Computed values

cubic KLaTi2O6 (space group Fm-3m)
functional: DFT-PBE
mean electronic relative permittivity: 6.737
long-wavelength refractive index (mean over directions): 2.595
birefringence (extraordinary less ordinary index): 0.000

monoclinic ordered Al0.5Ga0.5N (space group Cm)
functional: DFT (r2SCAN)
mean electronic relative permittivity: 4.838
long-wavelength refractive index (mean over directions): 2.200
experiment: Al0.5Ga0.5N (alloy, P63mc): electronic permittivity = 4.4 (film, in the basal plane, infrared ellipsometry)

AlGaCl6 (space group C2)
functional: PBE+D3(BJ)
mean electronic relative permittivity: 3.319
long-wavelength refractive index (mean over directions): 1.822

orthorhombic ordered Hf0.25Ti0.75O2 (space group Amm2)
functional: DFT (r2SCAN)
mean electronic relative permittivity: 5.448
long-wavelength refractive index (mean over directions): 2.334

orthorhombic Na2ZnS2 (space group Ibam)
functional: DFT-PBEsol
mean electronic relative permittivity: 4.412
long-wavelength refractive index (mean over directions): 2.100

monoclinic BeZnCdTe3 (space group Cc)
functional: DFT (r2SCAN)
mean electronic relative permittivity: 7.483
long-wavelength refractive index (mean over directions): 2.736

cubic NaLiZn3Te4 (space group P-43m)
functional: DFT-PBEsol
remark: doubtful
mean electronic relative permittivity: 8.143

cubic YF3 (space group Pm-3m)
functional: DFT-PBE
mean electronic relative permittivity: 1.961
long-wavelength refractive index (mean over directions): 1.400
birefringence (extraordinary less ordinary index): 0.000
experiment: YF3 (Pnma): electronic permittivity = 2.453 (along c, 295 K, polarized infrared reflectance), refractive index = 1.46 (at 2500 nm)